Bi2Se2IBr (Pmn21) / r2SCAN / E$_{form}$: -0.6 eV/atom
S$_2$Se$_2$SnZr (P2/m, #10), sheet, 1L / PBE+D3(BJ) / E$_{form}$: -0.8 eV/atom
N$_2$TaV (P$\bar{6}$, #174) / PBEsol / E$_{form}$: -1.3 eV/atom
AuCuSn$_2$ (Pnnm, #58) / PBE / E$_{form}$: -0.1 eV/atom
orthorhombic P$_2$W / PET-OMAD-S (machine-learned potential) / E$_{form}$: -0.5 eV/atom
Hg$_2$MgS$_2$Se (P3m1, #156) / PBEsol / E$_{form}$: -0.6 eV/atom
ZnCd2Mn3Te6 (P312) / r2SCAN (remark: not the ground state; doubtful: it includes the strain energy of another functional's geometry) / E$_{form}$: -0.4 eV/atom
InSbTe$_3$ (R3m, #160) / SevenNet-l3i5 (machine-learned potential) (remark: doubtful: it includes the strain energy of another functional's geometry) / E$_{form}$: -0.2 eV/atom
AgCu$_2$Ni (I$\bar{4}$m2, #119) / MACE-MPA-0 (machine-learned potential) / E$_{form}$: 0.1 eV/atom
Al$_4$As$_8$GaIn$_3$ (Amm2, #38) / PET-OMAD-S (machine-learned potential) / E$_{form}$: -0.3 eV/atom
Mo$_2$SSe$_3$ (P2/m, #10), sheet, 1L / LDA (remark: doubtful: it includes the strain energy of another functional's geometry) / E$_{form}$: -0.7 eV/atom
spinel Ge$_3$N$_4$ / PBE+D3(BJ) (remark: doubtful: it includes the strain energy of another functional's geometry) / E$_{form}$: -0.1 eV/atom; vs experiment: Ge3N4 (phase not stated): formation enthalpy = -65.3 kJ/mol (298 K)
Hf$_3$N$_4$Zr (Imm2, #44) / PET-OMat-S (machine-learned potential) / E$_{form}$: -1.8 eV/atom
AuSn2 (Pbca) / MACE-MPA-0 (machine-learned potential) / E$_{form}$: -0.1 eV/atom; vs experiment: formation enthalpy = -42.61 kJ/mol (solution calorimetry)
AlF$_6$K$_2$Na (Fm$\bar{3}$m, #225) / SevenNet-l3i5 (machine-learned potential) / E$_{form}$: -3.2 eV/atom
GeN$_8$Si$_2$Zr$_3$ (Pm, #6) / MACE-MPA-0+D3(BJ) (machine-learned potential) / E$_{form}$: -1.0 eV/atom